Task: estimate the HSE06@PBE result for Na2Ba2H3F3 in P-4m2 (at 6 GPa).
Answer: theoretical Eg 4.8 eV

Task: estimate the LDA result for CsCl-type CsI in #221 (P = 1.5 GPa).
Answer: theoretical Eg 4.2 eV
Experimentally, CsI (CsCl type, Pm-3m) at ambient pressure has a band gap of 6.1 eV (mostly low-temperature values).

Q: What does HSE06@PBE give for Rb4Cl3Br in #47 (in the Cs4Cl3Br lattice)?
A: The theoretical Eg is 5.5 eV.

Task: estimate the HSEsol result for AgCuS in Cmcm (-1.2% uniaxial strain along [100]).
Answer: theoretical Eg 0.9 eV
As measured, unstrained AgCuS (room-temperature orthorhombic (beta), Cmc21) has a band gap of 1.25 eV (powder, 300 K, diffuse reflectance).